Formula	Space group	Case	Functional	Remark	Result	expt.
rock-salt KCl	Fm-3m	-	GGA-PBEsol	-	c44 6.36 GPa; VRH Poisson's ratio 0.273; polycrystalline longitudinal sound velocity 3.964 km/s; isotropic aggregate VS 2.217 km/s; Debye temperature from elastic wave velocities 235.2 K	C44 = 6.3 GPa (cubic, single crystal), Poisson's ratio = 0.273 (rock salt, single crystal, 298 K, Hill average of single-crystal elastic constants, ultrasonic pulse), longitudinal speed of sound = 3.926 km/s (295 K, Voigt-Reuss-Hill average of measured elastic constants), transverse speed of sound = 2.17 km/s (from the shear modulus and density), Debye temperature = 230 K (sylvite)
SnPbS2	R-3m, rhombohedral	-	GGA-PBEsol	-	c44 52.28 GPa; VRH Poisson's ratio 0.264; polycrystalline longitudinal sound velocity 3.999 km/s; isotropic aggregate VS 2.263 km/s; Debye temperature from elastic wave velocities 257.4 K	-
L12 Pd3La	-	-	GGA-PBE	doubtful	electronic DOS in a window of about ±0.2 eV centered on the Fermi energy 0.244 states/eV per atom	-
B2AsSb	P-4m2, tetragonal	-	GGA-PBEsol	-	V/N 15.7 A^3/atom	-
layered α-AlLiO2	-	at 1.5 gigapascals	GGA-PBEsol	without LO-TO splitting	highest optical phonon frequency at Γ 719 cm-1	-
Cd4TeS3	P-43m	-	SCAN	-	V/N 27.5 A^3/atom	-
ordered Mg0.5Zn0.5Te	P-4m2, tetragonal	-	GGA-PBEsol	without LO-TO splitting	highest optical phonon frequency at Γ 276 cm-1	-
In2Au	Fm-3m, cubic	(111) plane strained biaxially by +3%	r2SCAN meta-GGA	-	electronic DOS in a window of about ±0.2 eV centered on the Fermi energy 0.350 states/eV per atom; mean Fermi velocity ⟨vF⟩ 11.49 10⁵ m/s; average of the two in-plane principal stresses (tension taken as positive) 3.248 GPa	-
rocksalt TiC	Fm-3m, cubic	(001) plane strained biaxially by -1.6%	r2SCAN meta-GGA	-	phonon-limited in-plane resistivity ρab at room temperature 10.40 μΩ·cm; ρc (phonon-limited, 300 K) 11.63 μΩ·cm; electron-phonon coupling constant λ 0.199; electron mean free path at room temperature 25.46 nm	unstrained TiC (Fm-3m): resistivity = 68.2 μΩ cm; unstrained TiC (cubic, Fm-3m): resistivity = 52.5 μΩ cm
Ga2V	P6/mmm, hexagonal	-	GGA-PBEsol	without LO-TO splitting	highest optical phonon frequency at Γ 233 cm-1	-
wurtzite ZnS	-	(0001) plane strained biaxially by +0.75%	GGA-PBEsol	-	c33 145.4 GPa; c44 28.63 GPa; E_strained − E_unstrained 0.642 meV/atom; average of the two in-plane principal stresses (tension taken as positive) 1.177 GPa; VRH Poisson's ratio 0.305; polycrystalline longitudinal sound velocity 5.373 km/s	unstrained ZnS (P63mc): C33 = 140.8 GPa, C44 = 28 GPa (single crystal, ultrasonic), Poisson's ratio = 0.31 (single crystal); unstrained ZnS (sphalerite, F-43m): longitudinal speed of sound = 5.31 km/s (mean value for mineral)
CaCd2As2	P-3m1	-	PET-OMAD-S (machine-learned potential)	-	c44 26.52 GPa; VRH Poisson's ratio 0.268; polycrystalline longitudinal sound velocity 3.986 km/s; isotropic aggregate VS 2.245 km/s; Debye temperature from elastic wave velocities 259.8 K	-
zincblende GaP	F-43m, cubic	-	PBE+D4	-	calculated band gap 1.58 eV	band gap = 2.26 eV (cubic, 300 K)
OsO2	P42/mnm, tetragonal	at 5 gigapascals	GGA-PBEsol	-	electronic DOS in a window of about ±0.2 eV centered on the Fermi energy 0.463 states/eV per atom; Voigt–Reuss–Hill shear modulus 86.47 GPa; E_Hill 239.0 GPa; c11 348.4 GPa; c12 329.0 GPa; c13 260.6 GPa	-
AlB2-type ZrB2	-	uniaxially strained by +0.8% along [11-20]	GGA-PBEsol	-	resistivity ρ at 300 K 4.9 μΩ·cm	unstrained ZrB2 (AlB2 type, P6/mmm): resistivity = 9.2 μΩ cm (293 K)
KO3Br	R3m	-	GGA-PBEsol	without LO-TO splitting	highest optical phonon frequency at Γ 770 cm-1	-
hexagonal diamond Si	-	(10-10) plane strained biaxially by +1.5%	r2SCAN meta-GGA	-	V/N 20.6 A^3/atom	unstrained Si (Fd-3m): volume = 20.02 Å³/atom (diffraction)
VTaC2	P-3m1, trigonal	-	MACE-MPA-0 (machine-learned potential)	-	V/N 10.6 A^3/atom	-
LuPd3	Pm-3m, cubic	-	rev-vdW-DF2	-	K0 152 GPa	-
TiNbN2	P-6m2, hexagonal	-	r2SCAN meta-GGA	-	V/N 10.1 A^3/atom	-
zincblende InP	F-43m, cubic	(111) plane strained biaxially by -1%	GGA-PBEsol	-	calculated Eg (direct) 0.596 eV	unstrained InP (sphalerite, F-43m): band gap = 1.35 eV (at Γ)
hcp Sc	-	-	GGA-PBEsol	-	Debye temperature from elastic wave velocities 380.1 K	Debye temperature = 360 K (calorimetric, low-temperature limit)
HT-CoLiO2	-	-	PET-OMAD-S (machine-learned potential)	-	Voigt–Reuss–Hill shear modulus 89.25 GPa; E_Hill 224.7 GPa; VRH Poisson's ratio 0.259; polycrystalline longitudinal sound velocity 7.299 km/s; isotropic aggregate VS 4.163 km/s; Debye temperature from elastic wave velocities 691.9 K	shear modulus = 80 GPa (pulse-echo ultrasound), Young's modulus = 198 GPa (pulse-echo ultrasound), Poisson's ratio = 0.24 (pulse-echo ultrasound), longitudinal speed of sound = 6.961 km/s (polycrystal, 95% dense, ultrasonic pulse-echo), transverse speed of sound = 4.088 km/s (polycrystal, 95% dense, ultrasonic pulse-echo)
rocksalt KBr	-	-	GGA-PBEsol	-	Voigt–Reuss–Hill shear modulus 8.15 GPa; E_Hill 20.82 GPa; c11 36.97 GPa; c12 4.80 GPa; c44 4.98 GPa; frequency of the highest optical mode at Γ in the computed cell 122.8 cm-1	shear modulus = 7.2 GPa (rocksalt), Young's modulus = 27 GPa, C11 = 35 GPa (single crystal, 298 K, adiabatic), C12 = 5.8 GPa (adiabatic), C44 = 5.08 GPa (single crystal, 298 K)